Computed values

* Ni3Sn4 (C2/m): DFT-LDA density of states within about 0.2 eV of the Fermi level 0.444 states/eV per atom
* TiNbC2 (#166): DFT (PBE) density of states within about 0.4 eV of the Fermi level 0.309 states/eV per atom
* CaCl2, (111) film, about 8 Å thick: r2SCAN meta-GGA electron affinity 1.8 eV
* ordered Mg0.25Cd0.25Zn0.5O (#6): DFT (PBEsol) calculated widest gap near the Fermi level 0.742 eV, calculated gap between filled and empty levels 0.742 eV
* TaMo2Cu2Al6 (Cm), neutral Cu-on-Al antisite (next to 5 Al, 3 Cu, 2 Mo and 2 Ta), 33-atom cell, from the pure elements: AM05 (remark: doubtful: it includes the strain energy of another functional's geometry) defect formation energy 1.2 eV
* Ga5P2As2Sb (Cm): PBE0@PBE calculated smallest direct gap 1.938 eV
* GaB2As3 (P3m1), neutral B-on-As antisite (site 5 of 6), 36-atom cell, from the pure elements: r2SCAN meta-GGA defect formation energy 2.2 eV
* Ti2CN (1 0 0) (#59), 4.5 Å film: DFT (PBEsol) surface energy 3.7 J/m2
* Ta6C2N (P312), (11-20) surface, 5.4 Å film: DFT (PBE) density of states within about 0.2 eV of the Fermi level 0.830 states/eV per atom
* CoFe, slab model of the (100) surface, about 8 Å thick, with Pt for the outermost Fe: DFT (PBE) net moment 1.9 μB/atom
* NiSi (nickel monosilicide), slab model of the (001) surface, about 8 Å thick: DFT (PBEsol) density of states within about 0.2 eV of the Fermi level 0.430 states/eV per atom
* ordered AlP0.5As0.5 (11-20) (#160), 9.9 Å film: DFT (PBEsol) ionization energy 5.5 eV
* W3S5Te, isolated sheet: HSE06@PBE calculated widest gap near the Fermi level 2.295 eV, calculated gap between filled and empty levels 2.295 eV
* Bi2O2Te (bismuth oxytelluride) (#139), (1 0 1) face, 11.3 Å film: PBE+D3(BJ) surface energy 0.8 J/m2
* ordered Mg0.5Cd0.5S (#156), As_S (next to 3 Cd and 1 Mg), 1 in 18: r²SCAN0 (remark: doubtful) calculated widest gap near the Fermi level 1.640 eV
* V2HfTa2C5 (Immm): DFT (PBEsol) density of states within about 0.2 eV of the Fermi level 0.366 states/eV per atom
* AlIn2As3 (Cmc21): DFT (PBEsol) mean distance from Al to its 4 nearest neighbours 2.460 Å
* Ti5C2N3 (#12), B_N (site 1 of 2), 4.76% B: r2SCAN meta-GGA density of states within about 0.4 eV of the Fermi level 0.312 states/eV per atom
* rutile germanium(IV) oxide (#136): DFT (PBE) volume 10 Å³/atom; vs lab value: volume 9.26 Å³/atom (diffraction)
* Te2GeO6 (0 1 0) (#14), 6.9 Å film: DFT (PBEsol) mean distance to the nearest neighbour 1.909 Å, distance between the film's outermost nuclei 4.921 Å, shortest distance between two atoms 1.828 Å
* Li3Au (1 1 0) (#225), 13.2 Å film: DFT (PBEsol) work function 3.2 eV
* InLiO (P4/mmm), neutral In-on-Li antisite, 24-atom cell: DFT-LDA density of states within about 0.4 eV of the Fermi level 0.154 states/eV per atom
* ordered Sc0.75Al0.25N (0 1 0) (#12), 6.2 Å film: r2SCAN meta-GGA mean distance to the nearest neighbour 1.980 Å, distance between the film's outermost nuclei 4.688 Å, shortest distance between two atoms 1.862 Å
* ZrP2 (zirconium diphosphide) (#62): DFT (PBEsol) density of states within about 0.4 eV of the Fermi level 0.185 states/eV per atom
* PdSeS (#14), Br_S, 1 in 8: rVV10 lattice constant a 5.808 Å, lattice constant b 5.915 Å, lattice constant c 7.398 Å, mean distance from the doped site to its 3 nearest neighbours 2.702 Å, change in volume per atom -0.934 %
* Lu2Pd2In (1 0 0) (#127), 7.6 Å film: optB88-vdW (remark: doubtful: it includes the strain energy of another functional's geometry) surface energy 1.5 J/m2
* HfPtSi2 (#31): DFT (PBE) energy of formation -0.6 eV/atom
* ordered Ge0.5Si0.5O2 (1 0 0) (#31), 4.2 Å film: HSE06@PBE ionization energy 8.6 eV
* Cu2GeSe3 (copper germanium selenide) (#8): DFT (PBE) lattice constant a 6.898 Å, lattice constant b 11.87 Å, lattice constant c 4.046 Å
* AlH3 (Pnnm): PET-OMAD-S (machine-learned potential) energy of formation 0.0 eV/atom; vs lab value: formation enthalpy -0.0184 eV/atom (powder, DSC)
* Ge2Si (1 0 0) (#31), 7.8 Å film, hydrogen-capped: RPBE electron affinity 3.2 eV
* SiSn (Imm2), neutral Sn-on-Si antisite, 32-atom cell: DFT (PBE) (remark: doubtful) largest shift of a host atom 0.212 Å